DFT results

r2SCAN meta-GGA predicts that scheelite-type zirconium germanate has an average volume per atom of 10.5 Å³ per atom. As measured, ZrGeO4 (I41/a) has a volume of 10.41 Å³/atom (diffraction). r2SCAN meta-GGA predicts that Sc4Au2TlCd (P4/mmm) (2:2 superlattice) has an average volume per atom of 20.9 Å³ per atom. r2SCAN meta-GGA gives Zn2SiGeP2Sb2 (P1) (2:2 superlattice) an average volume per atom of 23.3 Å³ per atom. MACE-MPA-0 (machine-learned potential) gives Cu5Pt5InPb (Pmmm) (1 + 1 superlattice) an average volume per atom of 15.3 Å³ per atom. MACE-MPA-0 (machine-learned potential) gives FeCo2Pt2Pd3 (I4mm) (1:1 superlattice) an average volume per atom of 14.1 Å³ per atom. PET-MAD-S 1.6 (machine-learned potential) gives VMo2Si3C6 (P3m1) an average volume per atom of 11.3 Å³ per atom. GGA-PBEsol gives MnCrB2 (I-4m2) (1:1 superlattice) an average volume per atom of 8.1 Å³ per atom. GGA-PBEsol predicts that antiperovskite Sr3SnO (Pm-3m) has an average volume per atom of 26.4 Å³ per atom. PET-OMat-S (machine-learned potential) gives PdPtSi (P4/nmm) (1:1 superlattice) an average volume per atom of 15.7 Å³ per atom. HSE06 hybrid DFT gives ZrTiO4 (I-4m2) (1 + 1 superlattice) an average volume per atom of 12.8 Å³ per atom. GGA-PBEsol predicts that Ag2AuSn (P3m1) has an average volume per atom of 18.9 Å³ per atom. PET-OMat-S (machine-learned potential) gives fluorite-type tin dioxide (Fm-3m) an average volume per atom of 11.4 Å³ per atom. When SnO2 (P42/mnm) is measured, the volume is 11.97 Å³/atom (diffraction).